First-principles data

With DFT-LDA, we obtain for TiAl (titanium aluminide) (space group P-6m2, hexagonal) ((11-20) biaxial strain, ε = -1.6%) a density of states within about 0.2 eV of the Fermi level of 1.285 states/eV per atom and a mean Fermi velocity of 2.893 10⁵ m/s.
Calculations on Ge4SSe7 (space group C2, monoclinic) with HSE06@PBE yield a calculated smallest direct gap of 2.757 eV.
Calculations on CuZnSSe (space group P3m1, trigonal) ((10-10) biaxial strain, ε = +2%) with SevenNet-l3i5 (machine-learned potential) yield an energy relative to the unstrained cell of 4.349 meV/atom and a mean in-plane stress, positive in tension of 1.729 GPa.
With DFT (PBE), we obtain for CdZn4SSe4 (space group R3m, rhombohedral) a bulk modulus of 56 GPa.
With rigid-ion Morse (force field), we obtain for Ba2ZrTiO6 (space group P4/mmm, tetragonal) ([100] axis strained uniaxially by -1.2%) an energy relative to the unstrained cell of 1.651 meV/atom and a uniaxial stress, positive in tension of -3.224 GPa.
Calculations on HfTa3O8 (space group R-3, rhombohedral) (P = 1.5 GPa) with DFT (PBEsol) yield a change in volume of -0.550 %.
Calculations on Co3Cu4 (space group R-3m, rhombohedral) with PET-OMat-S (machine-learned potential) yield a bulk modulus of 163 GPa.
Calculations on CoPtNi2 (space group R-3m, rhombohedral) with DFT-LDA (remark: doubtful: it includes the strain energy of another functional's geometry) yield a formation energy of 0.1 eV per atom.
With DFT (PBEsol), we obtain for PbCd2SeTe2 (space group Imm2, orthorhombic) a hole mass (harmonic mean over directions) of 0.634 m_e.
Calculations on ZrGeSi2O8 (space group P2/m) (+2% biaxial strain in the (100) plane) with DFT-LDA yield a hole mass (harmonic mean over directions) of 1.864 m_e.
Calculations on Hf2Zr3O10 (space group R-3m, rhombohedral) (P = 4 GPa) with DFT (PBEsol) yield a hole mass (harmonic mean over directions) of 0.703 m_e.
Calculations on WMoN2 (space group P-3m1, trigonal) with DFT (PBE) yield a volume of 10 Å³ per atom.
Calculations on W2S3Se (space group P3m1, trigonal) ((0001) biaxial strain, ε = -1%) with PBE+D3(BJ) yield an energy relative to the unstrained cell of 3.261 meV/atom and a mean in-plane stress, positive in tension of -2.953 GPa.
With HSE06@PBE, we obtain for PbMgSe2 (space group P3m1) a calculated band gap of 1.6 eV.
Calculations on TiMo (space group Cmmm) with rSCAN yield a volume of 16 Å³ per atom.
With PET-OMat-S (machine-learned potential), we obtain for MnRhNiSi (space group F-43m, cubic) a lowest optical phonon at the zone centre (negative if imaginary) of 134.7 cm⁻¹.
With HSE06@PBE, we obtain for BeZn3S4 (space group P3m1, trigonal) a calculated band gap of 3.9 eV.
In the lab, CdTe (F-43m) shows a band gap of 1.44 eV (β, 300 K). Calculations on zinc-blende cadmium telluride with WC yield a calculated band gap of 0.6 eV.
Calculations on Y2ScInN4 (space group P2/m, monoclinic) ((010) biaxial strain, ε = -1%) with DFT (PBEsol) yield a longest distance from In to its first shell of neighbours of 2.381 Å and a strain normal to the (010) plane of 0.584 %.
With DFT (PBEsol), we obtain for Ge9Si (space group I-4m2, tetragonal) (+2.25% [100]/[001] shear strain) (remark: without LO-TO splitting) a highest zone-center phonon frequency of 387 cm⁻¹.
Experiment gives GeO2 (rutile-type, P42/mnm) at ambient pressure a highest zone-centre phonon of 873 cm⁻¹ (300 K, micro-Raman spectroscopy). With vdW-DF-cx, we obtain for rutile germanium dioxide (P = 3 GPa) (remark: without LO-TO splitting) a highest zone-center phonon frequency of 817 cm⁻¹.
With MACE-MPA-0 (machine-learned potential), we obtain for ScNbSn4 (space group I422, tetragonal) ((110) biaxial strain, ε = +0.75%) an energy relative to the unstrained cell of 0.853 meV/atom and a mean in-plane stress, positive in tension of 0.762 GPa.
With GW (G0W0@PBE), we obtain for Li2SnN2 (space group P-3m1, trigonal) a calculated band gap of 2.7 eV.
Calculations on ZrNb2MoN4 (space group P-3m1, trigonal) ((11-20) biaxial strain, ε = +1%) with DFT (PBEsol) yield a strain normal to the (11-20) plane of -0.742 %.